Simulation summary

Pt2NiAg (space group R-3m), (11-20) surface, 8.2 Å film / DFT (r2SCAN) / magnetization M 0.45 Bohr magnetons per atom
rhombohedral Mo3Ta4 (space group R-3m, #166), (0001) facet, slab thickness = 13.1 Å / DFT-PBEsol / surface energy per unit area 3.10 J m-2
hexagonal In5Sr (space group P6/mmm, #191), (10-10) facet, slab thickness = 13.4 Å / DFT-PBEsol / surface energy per unit area 0.74 J m-2
triclinic Au2Cu3Pt2 (space group P-1, #2), (100) facet, slab thickness = 8.1 Å / EAM (force field) / surface energy per unit area 1.87 J m-2
thiogallate-type Al2CdS4, Zn-for-Al substitution (site 2 of 2), 1 out of 10 / DFT (r2SCAN) / substitution energy E_sub 2.86 eV
tetragonal AgTi2Zr3 (space group P4/mmm, #123) / r²SCAN+SOC / calculated band-gap energy 0.00 eV
HfTiSe4 (space group P2/m) / LAK / calculated band-gap energy 0.22 eV
Ba2Bi (space group I4/mmm) / MS-PBEl / electronic DOS in a window of about ±0.4 eV centered on the Fermi energy 0.531 states/eV per atom
rhombohedral Bi2GeTe4 (space group R-3m, #166) / hybrid DFT (HSE06) / calculated widest band gap in the vicinity of the Fermi level 1.042 eV / calculated E_LUMO − E_HOMO 1.042 eV [expt.: band gap 0.2 eV]
MgHg4STe2Se2 (space group Pm) / DFT (r2SCAN) / D_calc 6.890 g cm⁻³ / mean distance to the closest neighbouring atom 2.656 angstrom / a-axis length 7.669 angstrom / lattice constant b 4.431 angstrom / lattice parameter c 18.22 angstrom / ∠(a, c) of the conventional cell 97.93 deg
rhombohedral Al4C6Hf2Zr (space group R3m, #160), Sn-for-Al substitution (site 3 of 4), 1 out of 16 / rev-vdW-DF2 (remark: doubtful: it includes the strain energy of another functional's geometry) / substitution energy E_sub 2.62 eV
trigonal AuCa3Ge2Sn3 (space group P31m, #157), Na-for-Ca substitution, 1 out of 9 / DFT (r2SCAN) / a-axis length 7.549 angstrom / lattice parameter c 4.450 angstrom / mean distance between the dopant and its 11 nearest neighbours 3.324 angstrom / relative variation of the volume per atom -0.608 %